First-principles data

Compound, Symmetry, System, Functional, Remark, Result, observed
Cs2NaSbI6, P2_1/c, -, hybrid DFT (HSE06), -, computed lowest direct bandgap 2.93 eV, -
MgIrP, Pnma, (112) facet, PET-MAD, -, MLIP transition-state energy for H2O dissociation on MLIP-relaxed structures -0.47 eV; machine learning force field (MLFF) energy of nondissociative H2O adsorption at MLFF-relaxed geometries -0.99 eV; MLIP energy of adjacent coadsorbed H2O fragments (MLIP-relaxed structures) -1.50 eV, -
Y3O3SCl, R-3m, -, DFT (r2SCAN), -, formation energy per atom -3.5 eV per atom, -
lead hexachloroplatinate, R-3, -, r2SCAN+rVV10, -, formation energy per atom -0.9 eV per atom, -
double perovskite cesium sodium scandium chloride, Fm-3m, -, hybrid DFT (HSE06), -, computed energy band gap 5.5 eV, -
SiNF, Pca2_1, -, DFT (r2SCAN), -, r2SCAN electronic dielectric constant 2.73, -
NbC electrode on a HfO2/SiO2 bilayer (2.8 nm/0.6 nm) with 3 oxygen-plane and 4 contact-plane vacancies, -, -, DFT (PBE), -, work per unit area to separate the interface into two free surfaces 8.17 J m⁻², -
Rh3TlB2, P-6m2, -, r2SCAN+rVV10, -, average volume per atom 13 Å³ per atom, -
CsIr2Si2, Fddd, (111) facet, DFT (r2SCAN), -, work function 2.4 eV, -
NpCu6Si2, P4/mmm, -, DFT (r2SCAN), -, average volume per atom 14 Å³ per atom, -
fourfold-coordinated vacancy in ZrO2 at Δμ(O) = −1 eV, -, -, "VASP (PBEsol, Makov-Payne)", Fermi level 2 eV below the conduction edge, formation energy 3.40 eV, -
Ba2IrPtGa2, P21/m, -, r2SCAN+rVV10, -, magnetic moment per atom 0.0 μB/atom, -
YGeCl5, P2_1/m, -, r2SCAN+D4, -, magnetic moment per atom 0.0 μB/atom, -
Pa, Fm-3m, -, DFT (PBE), -, average volume per atom 25 Å³ per atom, Pa (I4/mmm): volume = 24.94 Å³/atom (diffraction)
epsilon-iron monosilicide, P2_13, -, DFT (r2SCAN), -, average volume per atom 11 Å³ per atom, -
Ba3GeO5, I4/mcm, -, DFT (r2SCAN), -, average volume per atom 17 Å³ per atom, -
CaBe2N2, I4/mcm, -, DFT (r2SCAN), -, formation energy per atom -1.3 eV per atom, -
GaP with 1.5×10¹³ cm⁻³ Mg at +0.6% strain, -, -, VASP (r2SCAN), the next with an even envelope, separation from the next energy level 33.3 meV, -
MgCd, Pmma, (011) surface, DFT (PBE), -, surface energy σ 0.6 J m⁻², -
tungsten trioxide, P2_1/c, -, hybrid DFT (HSE06), -, computed energy band gap 3.2 eV, "WO3 (phase not stated): band gap = 2.7 eV (indirect, approximate)"
BaBeS2, C2/c, -, r2SCAN+rVV10, -, magnetic moment per atom 0.0 μB/atom, -
MgAs2O6, C2/c, -, DFT (PBEsol), -, formation energy per atom -1.6 eV per atom, -
CePa3, Pm-3m, (110) facet, DFT (PBE), -, surface energy σ 1.6 J m⁻², -
EuTiN2, Pmmn, -, DFT (r2SCAN), -, maximum magnetic moment on an individual atom 6.58 Bohr magnetons; magnetization 1.46 T; modulus of the electron spin polarization P(E_F) 81 %; energy of the lowest non-ferromagnetic order relative to the ferromagnetic state 6 meV per magnetic atom, -
LaPtGe, I41md, (110) surface, DFT (PBE), -, work function 3.6 eV, -
Chevrel phase CaMo6S8, -, -, DFT (r2SCAN), -, density 5.17 g/cm^3; formation energy with respect to competing phases -17 meV atom⁻¹; cohesion energy 5.00 eV per atom; density of states at the Fermi energy 0.68 per eV per atom, -
YPtSi, Pnma, -, DFT (r2SCAN), -, density 9.27 g/cm^3; formation energy with respect to competing phases 8 meV atom⁻¹; cohesion energy 6.11 eV per atom; density of states at the Fermi energy 0.41 per eV per atom, -
lithium tetrachlorozincate, I-42m, -, DD-RSH-CAM with spin-orbit coupling, -, computed energy band gap 8.9 eV, -
Rb4PbO4, P-1, H(i), "the study of a defect (r2SCAN, against HSE06's band edges, with one trapped carrier's self-interaction removed)", -, "defect formation energy for a midgap Fermi level, minimized over the allowed atomic chemical potentials 0.56 eV", -
TlCdZrF7, Cmcm, -, "PET-MAD corrected by r2SCAN, by classical dynamics", -, Arrhenius activation energy of fluorine diffusivity in the pristine bulk crystal from MD simulations using a DFT-corrected machine-learning potential 0.54 eV, -
CaTiBr6, P312, -, rev-vdW-DF2, -, magnetic moment per atom 0.0 μB/atom, -
calcium fluoroberyllate, I4_1/a, -, r2SCAN+rVV10, -, average volume per atom 11 Å³ per atom, -